DFT results

YSc4AlN6 (space group Cm) by r²SCAN => density 4.533 g/cm³, mean distance to the nearest neighbour 2.189 Å, lattice constant a 10.08 Å, lattice constant b 4.559 Å, lattice constant c 6.379 Å, β of the conventional cell 108.3 °
K2O6IBr (space group Cm) by HSE06@PBE => theoretical smallest direct gap 3.405 eV
MnGa6 (space group Cmcm) by PET-OMat-S (machine-learned potential) => volume 16 Å³/atom
HfWC2 (space group P4/mmm) by PET-MAD-S 1.6 (machine-learned potential) => elastic constant C44 109.8 GPa, Poisson's ratio (Hill average) 0.281, longitudinal speed of sound in a polycrystal 5.881 km/s, transverse speed of sound in a polycrystal 3.248 km/s, elastic Debye temperature 482.4 K
GeSi5 (space group C2/m), under uniaxial strain of +2% in the [010] direction, other dimensions fixed by GFN1-xTB (tight binding) => theoretical smallest direct gap 0.582 eV
TiCo2Be (space group Fm-3m), biaxially strained by +0.75% in the (110) plane by GGA-PBEsol => density 6.854 g/cm³, mean distance to the nearest neighbour 2.384 Å, shortest distance from Co to its first shell of neighbours 2.383 Å, longest distance from Co to its first shell of neighbours 2.408 Å, strain normal to the (110) plane -0.553 %
AlBAs2 (space group Cmm2) by rev-vdW-DF2 => volume 23 Å³/atom
ZrGeSi2O8 (space group C2/m) by GGA-PBEsol => formation energy -2.6 eV/atom
MgZn3Se4 (space group Cm) by GGA-PBEsol => volume 23 Å³/atom
HfTe2, two-dimensional (2D) nanosheet by rVV10 => work function 4.8 eV
SnPtS4 (space group P-3m1), biaxially strained by +0.75% in the (0001) plane by rVV10 => electron effective mass 0.39 m_e
SnSe, two-dimensional (2D) nanosheet, both in-plane lattice constants changed by +2% by SevenNet-0 (machine-learned potential) => energy relative to the unstrained cell 4.568 meV/atom, mean in-plane stress, positive in tension 0.714 N/m
CrVF6Cl2 (space group Fm-3m) by PET-OMat-S (machine-learned potential) => lowest optical phonon at the zone centre (negative if imaginary) 95.85 cm⁻¹
RbLuAsI (space group R3m) by MACE-MPA-0 (machine-learned potential) => shear modulus (Hill average) 6.51 GPa, Young's modulus (Hill average) 17.20 GPa, elastic constant C11 46.77 GPa, elastic constant C12 21.09 GPa, elastic constant C13 9.19 GPa, elastic constant C33 11.85 GPa
Na4CuPdF8 (space group P-1), biaxially strained by -0.8% in the (100) plane by r²SCAN => longest distance from Na to its first shell of neighbours 2.611 Å
HfZrTi2Ge2Si6 (space group C2) by r²SCAN => volume 16 Å³/atom
KF (space group Fm-3m), +1.6% biaxial strain in the (001) plane by PBEsol+D3(BJ) (remark: without LO-TO splitting) => highest zone-center phonon 219 cm-1 [measured: unstrained KF (Fm-3m): highest zone-centre phonon = 185.8 cm⁻¹]
PbGeO3 (space group R32) by MACE-MPA-0 (machine-learned potential) => lowest optical phonon at the zone centre (negative if imaginary) -36.42 cm⁻¹
akimotoite (MgSiO3), biaxially strained by -3% in the (0001) plane, cell otherwise fixed by GGA-PBEsol => electron effective mass 0.40 m_e
CaSrSn2O6 (space group Fm-3m) by r2SCAN+D3(BJ) (remark: doubtful: it includes the strain energy of another functional's geometry) => formation energy -2.5 eV/atom
Zr4Al3 (space group P6/mmm), -2.4% biaxial strain in the (0001) plane by EAM (force field) (remark: doubtful: it relaxed to a cell whose proportions differ from the given one's by over 8%) => volume 20 Å³/atom
CdBe3SeTe3 (space group Pmm2) by GGA-PBEsol => bulk modulus 58 GPa
CdHgTe2 (space group P-4m2), pressure: 1 GPa by Stillinger-Weber (force field) (remark: without LO-TO splitting) => highest zone-center phonon 198 cm-1
Ta3VO10 (space group Pm) by optB88-vdW (remark: doubtful: it includes the strain energy of another functional's geometry) => formation energy -3.0 eV/atom